Simulation summary

When GeIBr2 in C2/m (under an applied pressure of 2 GPa) is calculated with MGGAC, the conduction-band effective mass is 0.85 mₑ.
We ran evGW0@PBEsol on MgZn5S6 in C222 and found that its calculated bandgap is 3.69 eV.
We ran DFT (LDA) on HfNiAgAl in F-43m (lattice fixed to that of TiNiAgAl) and found that its net spin moment is 0.00 μB per atom.
When TiFeN in P4/nmm (spins 90° spiral) is calculated with DFT (r2SCAN), the calculated bandgap is 0.00 eV.
We ran PET-OMAD-S (machine-learned potential) on AgInBi in R3m (remark: without LO-TO splitting) and found that its highest phonon wavenumber at q = 0 (without LO–TO splitting) is 133 cm^-1.
We ran rMS-RPBEl on TaAsTe in P4/nmm and found that its calculated bandgap is 0.00 eV.
When dry ice (CO2) (under an applied pressure of 2 GPa) is calculated with r2SCAN+D3(BJ) (remark: without LO-TO splitting), the highest phonon wavenumber at q = 0 (without LO–TO splitting) is 2406 cm^-1. Measurements on CO2 (alpha-CO2 (cubic), Pa-3) find a highest zone-centre phonon of 2344 cm⁻¹ (film, 65 K, infrared transmission spectroscopy).
When KInSe2 in I-42d is calculated with vdW-DF3-opt1 (remark: doubtful: it relaxed to a cell whose proportions differ from the given one's by over 8%), the mean atomic volume is 31.3 Å³ per atom. As measured, KInSe2 (C2/c) has a volume of 31.17 Å³/atom (diffraction).
We ran TASK on Rb2NbBr2I4 in I4/mmm (remark: doubtful: a missing or small moment may come from starting with too little spin, or none) and found that its electronic density of states near the Fermi level (within about 0.2 eV) is 0.616 states/eV per atom.
We ran DFT (r2SCAN) on TiAl2 in Pmmn (under biaxial strain of -1.5% in the (001) plane) and found that its longest Ti–neighbour distance in the first coordination sphere is 3.038 Å and its lattice strain perpendicular to the (001) planes is 0.903 %.
We ran hybrid DFT (HSE06) on Au3Si in Pm-3m and found that its ΔEf is 0.23 eV atom⁻¹.
When WCoCu4 in F-43m is calculated with PBEsol+SOC, the electronic density of states near the Fermi level (within about 0.2 eV) is 0.579 states/eV per atom, the largest on-site spin moment is 0.819 Bohr magnetons and the largest magnitude of the atomic orbital moment μL is 0.079 Bohr magnetons.
When CI4 in Cmc21 is calculated with SevenNet-0+D3(BJ) (machine-learned potential), the mean atomic volume is 34.1 Å³ per atom.
When NiPtPdCu in F-43m is calculated with PET-OMat-S (machine-learned potential), the ΔEf is -0.05 eV atom⁻¹.
When ZrSiO4 in R-3m is calculated with DFT (r2SCAN), the ΔEf is -2.65 eV atom⁻¹. In experiments on ZrSiO4 (I41/amd), the formation enthalpy is -2024 kJ/mol (298 K, NIST-JANAF thermochemical tables).
When Ca2MnSbO6 in C2/m is calculated with PBEsol+DMFT (remark: not the ground state), the largest local d moment surviving at long times in the paramagnet is 3.893 Bohr magnetons and the largest instantaneous d-shell magnetic moment is 3.972 Bohr magnetons.
We ran DFT (r2SCAN) on Cs2PtBi2 in Cmcm and found that its Debye temperature derived from elastic moduli is 87.67 K.
When BeCdHgS3 in Cm is calculated with hybrid DFT (HSE06), the ρ_calc is 5.444 g/cm^3, the avg. NN distance rNN is 2.257 Å, the a is 13.00 Å, the b-axis length is 3.853 Å, the c-axis lattice parameter is 5.652 Å and the conventional unit-cell parameter β is 115.7 deg.
We ran DFT (r2SCAN) on CoNiZrSi2 in F222 and found that its mean atomic volume is 13.4 Å³ per atom.
We ran hybrid DFT (HSE06) on mu-Nb7Co6 and found that its mean atomic volume is 13.9 Å³ per atom.
When Ni5CuSi4 in P4/mmm is calculated with MACE-MPA-0 (machine-learned potential), the mean atomic volume is 11.2 Å³ per atom.
When stannite-type CuMn2InSe4 (-1% strain applied along the [110] axis) is calculated with hybrid DFT (HSE06), the a is 5.837 Å, the c-axis lattice parameter is 11.85 Å, the ρ_calc is 4.968 g/cm^3, the avg. NN distance rNN is 2.500 Å, the minimum first-shell distance around In is 2.598 Å and the longest In–neighbour distance in the first coordination sphere is 2.602 Å. Experimentally, unstrained CuMn2InSe4 (I-42m) has a = 5.811, c = 11.574 Å (powder X-ray diffraction).
We ran DFT-PBEsol on CaSO4 in I41/a and found that its ρ_calc is 3.338 g/cm^3, its avg. NN distance rNN is 1.646 Å, its a is 4.843 Å, its c-axis lattice parameter is 11.55 Å and its average distance from the S site to its 4 nearest neighbors is 1.487 Å. When CaSO4 (orthorhombic, Cmcm) is measured, the density is 2.96 g/cm³ (298 K).
When Be2SnPbAs4 in I-4 (under an applied pressure of 1 GPa) is calculated with PET-MAD-S 1.6 (machine-learned potential), the mean atomic volume is 22.5 Å³ per atom.